Calculated properties

A neutral Sb vacancy in La5Sb3 (space group P63/mcm) (32-atom cell, Sb-rich) was studied in DFT-r2SCAN, where its E_f equals 4.4 eV.
L12 PtAu3 (space group Pm-3m) was studied in DFT-PBEsol, where its formation enthalpy equals 0.0 eV/atom.
The (1 1 0) facet of InP (8.3 Å thin film) was studied in DFT-PBE, where its electron affinity equals 4.0 eV. When the (110) surface of InP (F-43m) is measured, the electron affinity is 4.38 eV (single crystal, (110) face, photoelectric threshold minus gap).
Within DFT-r2SCAN, a neutral Cr vacancy (VCr) in CrFeO3 (space group R-3) (supercell of 40 atoms) is found to have a calculated largest energy gap near the Fermi level of 0.468 eV and a calculated highest occupied to lowest unoccupied eigenvalue gap of 0.257 eV. Experimentally, undoped CrFeO3 (alloy, R-3c) has a band gap of 1.67 eV (diffuse reflectance at room temperature).
Within vdW-DF-cx, the (100) surface of TiSi (space group Cmmm) (7.3 Å film) is found to have an electron work function of 3.7 eV.
The (11-20) surface of wurtzite AlP (space group P63mc) (3.9 Å film) was studied in DFT-PBE, where its calculated Eg (direct) equals 2.415 eV. Experimentally, bulk AlP (F-43m) has a smallest direct gap of 3.62 eV (experimental value from Madelung's handbook).
Within r2SCAN+rVV10, an isolated sheet of PdTa2N3Br3 (space group Cm) (number of layers: 1) is found to have a calculated Eg (direct) of 1.205 eV.
Within PBE+D3, the (1 1 0) facet of LiH (space group Fm-3m) (18.3 Å thin film) is found to have an ionization potential (IP) of 4.3 eV.
Within DFT-PBEsol, the (110) surface of tetragonal LaVO4 (space group I41/amd) (5.3 Å film) is found to have an electron affinity of 3.9 eV.
NbMoAlC (space group P-6m2) was studied in DFT-PBE, where its formation enthalpy equals -0.4 eV/atom.
ordered TaBr2.5Cl1.5 (space group Cm) was studied in PET-OMat-S+D3(BJ) (machine-learned potential), where its G_VRH equals 8.54 GPa, its Young's modulus (Voigt–Reuss–Hill average) equals 21.87 GPa and its highest Gamma-point phonon wavenumber of the calculated cell equals 336.2 1/cm.
LiBiO3 (space group R-3) was studied in r2SCAN+D4, where its hole eff. mass (directional harmonic avg.) equals 2.704 mₑ.